First-principles data

We ran DFT-r2SCAN on InAl2NP2 in P3m1 and found that its volume is 18.6 Å³ per atom.

We ran HISS on W₂Ta₃ in No. 12 and found that its lowest zone-center optical phonon frequency (negative if imaginary) is 110.1 cm^-1.

When Mg3RhGa2 in Immm (+2% uniaxial strain along [100]) is calculated with DFT-HSE06 (remark: doubtful: it relaxed to a cell whose proportions differ from the given one's by over 8%), the DOS near EF (about ±0.2 eV) is 0.377 states/eV per atom, the strain energy Es is 1.472 meV/atom and the uniaxial stress (tension positive) is 0.950 GPa.

When Ca₂PdAu in No. 225 (under biaxial strain of +1% in the (110) plane) is calculated with AM05 (remark: without LO-TO splitting), the highest phonon wavenumber at q = 0 (without LO–TO splitting) is 214 cm^-1.

We ran PBEsol+DMFT on nickel disilicide in No. 225 and found that its max. long-lived d moment (PM state) is 0.020 μ_B, its maximum short-time (τ = 0) d-shell moment is 0.971 μ_B and its ratio of the quasiparticle effective mass to the band mass is 1.060.

We ran rVV10 on BrCl in Cmcm (+1% biaxial strain in the (100) plane) (remark: doubtful: it relaxed to a cell whose proportions differ from the given one's by over 8%) and found that its strain energy Es is 0.682 meV/atom and its ⟨σ∥⟩ (tension positive) is 0.400 GPa.

When Ta₂TiRh₉ in No. 164 is calculated with PET-OMat-S (machine-learned potential), the B0 is 239 GPa.

When NiCu₂Zn in No. 123 is calculated with optB86b-vdW, the volume is 11.7 Å³ per atom. When it is measured, the volume is 12.01 Å³/atom (diffraction).

When indium nitride in No. 216 (under biaxial strain of -3% in the (110) plane) is calculated with DFT-r2SCAN (remark: without LO-TO splitting), the highest phonon wavenumber at q = 0 (without LO–TO splitting) is 487 cm^-1. In experiments on InN (F-43m), the highest zone-centre phonon is 457 cm⁻¹ (film, Raman scattering).

When yttrium tantalate in No. 30 (in the unit cell of ScTaO₄) is calculated with DFT-HSE06, the calculated minimum direct band gap is 5.237 eV. In experiments on unstrained YTaO4 (C2/c), the optical gap is 5.0 eV (single crystal, absorption edge from Tauc plots of polarized transmittance).

We ran GFN1-xTB (tight binding) on Ge₄Sn in No. 12 and found that its volume is 25.7 Å³ per atom.

We ran DFT-PBEsol on Y₃PdZn₂ in No. 123 and found that its calculated VBM–CBM gap is 0.00 eV.

When Hf₂ZrSe₆ in No. 8 is calculated with DFT-r2SCAN, the max. Γ phonon freq. (computed cell) is 259.3 cm^-1.

We ran PET-MAD-S 1.6+D3(BJ) (machine-learned potential) on Mg₄Cl₃FAt₄ in No. 121 and found that its volume is 27.4 Å³ per atom.

When CSi₃ in No. 187 (under biaxial strain of +1.5% in the (0001) plane) is calculated with rSCAN, the calculated VBM–CBM gap is 0.00 eV.

We ran DFT-r2SCAN on CsMg₄PAs₂ in No. 123 (remark: without LO-TO splitting) and found that its highest phonon wavenumber at q = 0 (without LO–TO splitting) is 324 cm^-1.

We ran WC on LiCa₂NTe in No. 123 and found that its volume is 20.0 Å³ per atom.

When Ba₂CdSeO₆ in No. 225 is calculated with MN12-SX, the calculated minimum direct band gap is 2.063 eV.

We ran DFT-r2SCAN on AuCu₄Pd in No. 216 and found that its E_form is -0.03 eV atom⁻¹.

When In₂BP₃ in No. 119 is calculated with DFT-PBEsol, the second-order elastic constant C33 is 154.9 GPa, the second-order elastic constant C44 is 48.66 GPa, the Poisson's ratio νH in the Hill approximation is 0.297, the empirical-model Hv is 6.082 GPa, the longitudinal acoustic velocity (polycrystalline average) is 5.503 km/s and the transverse acoustic velocity vT in polycrystalline form is 2.959 km/s.

When Al₅As₄Sb in No. 82 is calculated with r²SCAN0, the calculated VBM–CBM gap is 2.82 eV.

We ran WC on BaNiSn₂Ge in No. 107 and found that its volume is 23.1 Å³ per atom.

When AuRhO2 in P63/mmc is calculated with HSE12s, the second-order elastic constant C13 is 153.0 GPa, the second-order elastic constant C33 is 442.6 GPa, the second-order elastic constant C44 is 37.09 GPa, the Poisson's ratio νH in the Hill approximation is 0.354, the longitudinal acoustic velocity (polycrystalline average) is 5.111 km/s and the transverse acoustic velocity vT in polycrystalline form is 2.427 km/s.

We ran DFT-PBEsol on Sn₇Ge in No. 8 (at 4 GPa) (remark: without LO-TO splitting) and found that its highest phonon wavenumber at q = 0 (without LO–TO splitting) is 230 cm^-1.